When orthorhombic lanthanum dititanate (Cmc21) (+4.5% shear strain between [001] and [100]) is calculated with DFT (PBE), the theoretical min. direct gap is 3.057 eV. As measured, unstrained La2Ti2O7 (monoclinic perovskite, P21) has a band gap of 3.8 eV.

We ran DFT (r2SCAN) on NaPt2S3 (R-3m) (remark: doubtful: it includes the strain energy of another functional's geometry) and found that its formation energy from the elements is -0.75 eV/atom.

When NbWTi2O8 (P2/m) (-2% biaxial strain in the (010) plane) is calculated with DFT (PBE), the DOS within ~0.4 eV of E_F is 0.565 states/eV per atom, the ΔE vs. the undeformed cell is 11.38 meV per atom and the half-trace of the in-plane stress tensor (compression negative) is -7.372 GPa.

When Nb3TiSe8 (C2/m) is calculated with DFT (PBE), the average distance from the Se site to its 3 nearest neighbors is 2.583 Å.

We ran rev-vdW-DF2 on GeYSb3Te7 (P3m1) and found that its direction-averaged hole mass m_h (harmonic mean) is 0.147 m0.

When Mn3Fe3Ga2C2 (P-4m2) is calculated with MACE-MPA-0 (machine-learned potential), the lowest ω_opt(Γ) (< 0 if imaginary) is 98.23 1/cm.

When Al3PAsSb (Imm2) is calculated with PBE+D3, the direction-averaged hole mass m_h (harmonic mean) is 0.238 m0.

When gamma-GeTe (Pnma) is calculated with PET-OMat-S (machine-learned potential) (remark: doubtful: it includes the strain energy of another functional's geometry), the formation energy from the elements is -0.08 eV/atom. In experiments on GeTe (R3m), the formation enthalpy is -32.64 kJ/mol (298 K).

When Nb2NAsO (P2/m) is calculated with WC, the DOS within ~0.2 eV of E_F is 0.545 states/eV per atom.

We ran HSE06@PBE on lunar caustic (R-3c) (on the lattice of NaNO3) and found that its theoretical min. direct gap is 3.309 eV.

We ran PET-MAD-S 1.6 (machine-learned potential) on Pb2SnHgTe4 (P4/mmm) (+3% biaxial strain in the (110) plane) and found that its volume is 34.7 Å³/atom.

When W2Nb2Se7Te (Pm) (+1.5% biaxial strain in the (001) plane) is calculated with PBE+D3(BJ), the DOS within ~0.4 eV of E_F is 0.462 states/eV per atom, the ΔE vs. the undeformed cell is 5.404 meV per atom and the half-trace of the in-plane stress tensor (compression negative) is 2.784 GPa.

We ran DFT (PBEsol) on Co2RhPt (P3m1) (on the lattice of Ru2RhPt) and found that its theoretical band gap is 0.00 eV.

We ran MS2 on a sheet of PbS and found that its conduction-band effective mass is 0.16 m0.

We ran DFT (PBE) on CdSrCrBiSe6 (F-43m) and found that its volumetric mass density is 5.463 g/cm³, its avg. NN distance r_NN is 2.721 Å, its length of lattice vector a is 10.44 Å and its average distance from the Cd site to its 12 nearest neighbors is 3.694 Å.

We ran DFT (PBE) on InBN2 (P3m1) (remark: doubtful) and found that its ε(0) is 43.0.

We ran PBE0@PBE on GeSi2O6 (C222) (+1.2% biaxial strain in the (100) plane) and found that its theoretical band gap is 7.21 eV.

When BaAl2SnO6 (R32) is calculated with DFT (r2SCAN), the formation energy from the elements is -2.61 eV/atom.

We ran PBE+U on GdFeNi3B (P6/mmm) and found that its maximum spin magnetic moment on a single atom is 7.030 μB.

We ran SevenNet-l3i5 (machine-learned potential) on In3ScN4 (P3m1) (on the lattice of In3AlN4) and found that its bulk modulus K is 160 GPa.

We ran DFT (LDA) on HgZnTe2 (P3m1) (remark: without LO-TO splitting) and found that its highest-frequency Γ mode without LO–TO splitting is 181 1/cm.

When SnGeS4 (P-421m) is calculated with MACE-MPA-0+D3(BJ) (machine-learned potential), the lowest ω_opt(Γ) (< 0 if imaginary) is -80.30 1/cm.

We ran DFT (PBEsol) on GeZrO4 (P-4m2) and found that its volumetric mass density is 5.997 g/cm³, its avg. NN distance r_NN is 1.947 Å, its length of lattice vector a is 3.429 Å, its cell parameter along the c axis is 5.365 Å and its average distance from the Ge site to its 4 nearest neighbors is 1.916 Å.

When NaLiNi4O6 (P-3m1) is calculated with DFT (PBE), the maximum spin magnetic moment on a single atom is 1.166 μB.

We ran DFT (PBE) on Hf3ZrO8 (Amm2) (+1% uniaxial strain along [001]) and found that its ΔE vs. the undeformed cell is 0.738 meV per atom and its uniaxial tensile stress (negative in compression) is 2.444 GPa.

We ran DFT (PBEsol) on GeO2 (P6422) and found that its formation energy from the elements is -1.63 eV/atom. As measured, GeO2 (hexagonal, P3121) has a formation enthalpy of -558.35 kJ/mol, or -1.929 eV/atom (298 K).

We ran r2SCAN+D3(BJ) on TiRu2Al (P4/mmm) (+3% uniaxial strain along [001]) and found that its volume is 13.9 Å³/atom.

We ran vdW-DF on Li3Al2Bi2 (C2/m) (on the lattice of Li3In2Bi2) and found that its DOS within ~0.2 eV of E_F is 0.376 states/eV per atom.

When CdZnSeTe (Ima2) is calculated with Stillinger-Weber (force field), the E − E(Pmm2 ordering) is 1.692 meV per atom.

When Al4Te2SeS (P3m1) (-0.8% biaxial strain in the (0001) plane) is calculated with PBE+D3(BJ), the perpendicular strain ε_⊥ along the (0001) normal is 0.540 %.

When AuTe2Cl (Cmcm) (at 0.5 GPa) is calculated with DFT (PBE), the volume is 27.8 Å³/atom. When AuTe2Cl (Cmcm) at ambient pressure is measured, the volume is 26.16 Å³/atom (diffraction).

We ran DFT (PBE) on RbCdGeAs2 (P-1) (-2.4% uniaxial strain along [100]) and found that its ΔE vs. the undeformed cell is 1.266 meV per atom and its uniaxial tensile stress (negative in compression) is -0.551 GPa.